We ran DFT-LDA on LaNdH6 (R-3m) (+0.75% biaxial strain in the (0001) plane) and found that its lattice constant a is 3.818 Å, its lattice constant c is 18.53 Å, its density is 6.159 g/cm³, its mean distance to the nearest neighbour is 2.273 Å, its shortest distance from La to its first shell of neighbours is 2.349 Å and its longest distance from La to its first shell of neighbours is 2.366 Å. We ran mBJ on HfZrTi2O8 (Imm2) (+1.6% biaxial strain in the (001) plane) and found that its hole mass (harmonic mean over directions) is 2.774 m_e. When rhombohedral TiSiC2 (R3m, rhombohedral) is calculated with DFT (PBE), the computed band gap is 1.29 eV. When rhombohedral NaLiTaNbO6 (R3, rhombohedral) is calculated with DFT (PBEsol), the mean electron effective mass is 1.03 m_e. When Sr2PbSnO6 (P4/mmm) is calculated with SevenNet-0 (machine-learned potential), the volume is 14.8 Å³/atom. When monoclinic CdAl4O7 (C2/c, monoclinic) (uniaxial [100] strain of +1.2%) is calculated with rSCAN, the energy relative to the unstrained cell is 0.628 meV/atom and the uniaxial stress, positive in tension is 1.619 GPa. We ran PBE+D3(BJ) on VSnSe4 (P-3m1) (remark: without LO-TO splitting) and found that its highest zone-center phonon frequency is 263 cm-1. When trigonal Ga2Al2Se3S (P3m1, trigonal) (at p = 6 GPa) is calculated with PBE+D3(BJ) (remark: without LO-TO splitting), the highest zone-center phonon frequency is 503 cm-1. We ran PBEsol+D3(BJ) on a sheet of copper monoiodide (in-plane uniaxial ε = +3%, ⊥ shortest lattice translation, other dimensions kept constant) and found that its computed smallest direct gap is 2.050 eV. When famatinite (Cu3SbS4) (-1.5% biaxial strain parallel to (100)) is calculated with DFT (r2SCAN), the volume is 19.1 Å³/atom. As measured, unstrained Cu3SbS4 (I-42m) has a volume of 19.55 Å³/atom (diffraction). When monoclinic MgZn3O4 (Cc, monoclinic) is calculated with rigid-ion Morse (force field), the volume is 11.7 Å³/atom. When PbSi2C3 (Imm2) (+2.4% uniaxial strain along [010]) is calculated with PET-MAD-S 1.6+D3(BJ) (machine-learned potential), the lowest optical phonon at the zone centre (negative if imaginary) is 157.1 cm⁻¹. We ran r²SCAN+D3(BJ) on hexagonal HgZnSe2 (P63mc, hexagonal) and found that its volume is 25.5 Å³/atom. We ran non-SCC DFTB (tight binding) on SiO2 (P3221) (at 9 GPa) and found that its enthalpy relative to the P3121 structure is 0.000 meV/atom. We ran DFT (PBEsol) on orthorhombic SnGeSi2O8 (Imm2, orthorhombic) and found that its volume is 9.4 Å³/atom. We ran DFT (PBE) on cubic aluminium arsenide (+1.6% biaxial strain parallel to (110)) (remark: doubtful) and found that its mean electron effective mass is 0.33 m_e. Measurements on unstrained AlAs (zincblende, F-43m) find an electron mass of 0.35 m_e (X minimum). We ran PET-MAD-S 1.6+D3(BJ) (machine-learned potential) on trigonal SnSi2CGe2 (P3m1, trigonal) (+2% biaxial strain parallel to (0001)) and found that its volume is 19.8 Å³/atom. We ran SevenNet-l3i5 (machine-learned potential) on RbCl (Pm-3m) (+3.6% uniaxial strain along [110], other dimensions held) (remark: without LO-TO splitting) and found that its highest zone-center phonon frequency is 86 cm-1. Experiment gives RbCl (Fm-3m) a highest zone-centre phonon of 118 cm⁻¹ (film, far-infrared transmission). We ran MACE-MPA-0 (machine-learned potential) on monoclinic In3AuSn (Cm, monoclinic) (uniaxial [010] strain of -3%) (remark: doubtful: it relaxed to a cell whose proportions differ from the given one's by over 8%) and found that its volume is 25.7 Å³/atom. When Mn2CoPd (P4/mmm) is calculated with PET-OMat-S (machine-learned potential), the lowest optical phonon at the zone centre (negative if imaginary) is 151.2 cm⁻¹. We ran DFT (PBEsol) on Heusler FeCo2Ge (Fm-3m, cubic) and found that its mean Fermi velocity is 2.659 10⁵ m/s and its largest spin moment on one atom is 2.742 μB. We ran GFN1-xTB (tight binding) on tetragonal Ga4SbAs3 (I-42m, tetragonal) and found that its volume is 25.3 Å³/atom. When rhombohedral ScIn3O6 (R3, rhombohedral) (+0.8% biaxial strain parallel to (0001)) is calculated with MACE-MPA-0 (machine-learned potential), the volume is 13.0 Å³/atom. When tetragonal BHfN2Cl (I-4m2, tetragonal) is calculated with vdW-DF-cx, the formation energy is -1.46 eV/atom.